DFT results

1. ScAgHfSe4 (Imma): DFT-r2SCAN hole effective mass mh* harmonically averaged over directions 0.313 m_e
2. Kr (Fm-3m), at 1.5 gigapascals: PBEsol+D3 hole effective mass mh* harmonically averaged over directions 1.288 m_e
3. C10H7Sb3 (P-1): rVV10 (remark: doubtful) hole effective mass mh* harmonically averaged over directions 0.717 m_e
4. Cd2HgZnTe4 (Cm): AK13 hole effective mass mh* harmonically averaged over directions 0.287 m_e
5. BaSrTl4Te4 (P2/m): N12 hole effective mass mh* harmonically averaged over directions 0.332 m_e
6. BaSrPb2Se4 (P2/m): GLLB-SC hole effective mass mh* harmonically averaged over directions 0.413 m_e
7. Ge2S3 (Pnma): r2SCAN+rVV10 hole effective mass mh* harmonically averaged over directions 0.607 m_e
8. Na2BaBe2F8 (R-3m), same cell size and shape as Na2SrBe2F8: DFT-r2SCAN (remark: doubtful) hole effective mass mh* harmonically averaged over directions 3.458 m_e
9. Tl4CdHgS4 (P2/m): WC hole effective mass mh* harmonically averaged over directions 1.016 m_e
10. AlB4As5 (Imm2): DFT-r2SCAN (remark: doubtful) hole effective mass mh* harmonically averaged over directions 0.268 m_e
11. Cu4Zn2SiGeS8 (C2), ε = +3% along [010], all other strain components zero: DFT-PBEsol hole effective mass mh* harmonically averaged over directions 0.567 m_e, E_strain 5.456 meV per atom, uniaxial stress (+ tensile, − compressive) 3.388 GPa
12. LaYO3 (R-3), +0.75% biaxial strain in the (11-20) plane: DFT-r2SCAN (remark: doubtful) hole effective mass mh* harmonically averaged over directions 1.522 m_e
13. KCuBi2O2Se2 (P-4m2): DFT-PBEsol (remark: doubtful) hole effective mass mh* harmonically averaged over directions 0.763 m_e
14. Cs3ScF6 (Fm-3m): DFT-r2SCAN hole effective mass mh* harmonically averaged over directions 2.026 m_e
15. K2Ge2H4ICl (Pm): DFT-r2SCAN hole effective mass mh* harmonically averaged over directions 1.818 m_e
16. In2AlAs3 (Imm2): DFT-PBEsol (remark: doubtful: the gap is so narrow that the bands may be inverted) hole effective mass mh* harmonically averaged over directions 0.062 m_e
17. Sn2LaTaO6 (R-3): AM05 hole effective mass mh* harmonically averaged over directions 0.680 m_e
18. Bi2O2S (Pnnm): DFT-r2SCAN (remark: doubtful: the cell may not be fully relaxed) hole effective mass mh* harmonically averaged over directions 0.881 m_e
19. ilmenite-type ZnSiO3 (R-3), -1% biaxial strain in the (10-10) plane: DFT-r2SCAN (remark: doubtful) hole effective mass mh* harmonically averaged over directions 1.997 m_e
20. Hf2Sn3S4Se6 (P3m1), (0001)-plane biaxial strain: -0.75%: r2SCAN+D3(BJ) hole effective mass mh* harmonically averaged over directions 0.292 m_e, E_strain 1.408 meV per atom, mean biaxial stress (tension positive) -1.175 GPa
21. Ge2H6O2S (Cmcm), ε_[010] = -1.5%, uniaxial: rVV10 (remark: doubtful) hole effective mass mh* harmonically averaged over directions 1.182 m_e
22. Rb2CdGeSe4 (I-4), same cell size and shape as K2CdGeSe4: DFT-r2SCAN hole effective mass mh* harmonically averaged over directions 0.748 m_e, median ħω of optical transitions 5.692 eV
23. K2AgAuSe2 (C2/m), on the lattice of K2AgAuS2: DFT-r2SCAN hole effective mass mh* harmonically averaged over directions 0.757 m_e, Hill shear modulus 11.02 GPa, aggregate Young's modulus Y (VRH) 29.45 GPa, Voigt-Reuss-Hill Poisson ratio ν_VRH 0.337, longitudinal sound speed in the polycrystalline material 2.832 km s⁻¹
24. Te2AsPCl2 (Cm): r2SCAN+D3(BJ) hole effective mass mh* harmonically averaged over directions 0.704 m_e, Hill shear modulus 16.49 GPa, aggregate Young's modulus Y (VRH) 39.52 GPa, Voigt-Reuss-Hill Poisson ratio ν_VRH 0.199
25. tetragonal SrHfO3 (I4/mcm), +0.75% uniaxial strain along [110]: SCAN+rVV10 (remark: doubtful) hole effective mass mh* harmonically averaged over directions 2.169 m_e
26. Mg2Zn2S3Se (R3m): SCAN+rVV10 hole effective mass mh* harmonically averaged over directions 0.636 m_e, median ħω of optical transitions 6.918 eV
27. WSe2 (P-6m2), at 2 GPa: r2SCAN+D3(BJ) hole effective mass mh* harmonically averaged over directions 1.013 m_e [expt.: WSe2 (2H (Bernal-stacked) bilayer, P63/mmc): hole mass = 0.38 m_e (few layers, 2 layers, scanning SET compressibility)]
28. Na2YSbTe4 (P2/m): DFT-PBEsol hole effective mass mh* harmonically averaged over directions 0.293 m_e, Hill shear modulus 18.20 GPa, aggregate Young's modulus Y (VRH) 45.77 GPa, Voigt-Reuss-Hill Poisson ratio ν_VRH 0.257, longitudinal sound speed in the polycrystalline material 3.286 km s⁻¹
29. MgSnSeTe (P63mc): GLLB-SC hole effective mass mh* harmonically averaged over directions 0.506 m_e
30. Li6PO5I (F-43m), (001)-plane biaxial strain: +1%: DFT-PBEsol (remark: doubtful) hole effective mass mh* harmonically averaged over directions 2.935 m_e
31. TeAsBr (C2/m): MGGAC hole effective mass mh* harmonically averaged over directions 0.711 m_e
32. C3H3BrO2 (Cmc21), at 3 gigapascals: vdW-DF-C09 hole effective mass mh* harmonically averaged over directions 3.490 m_e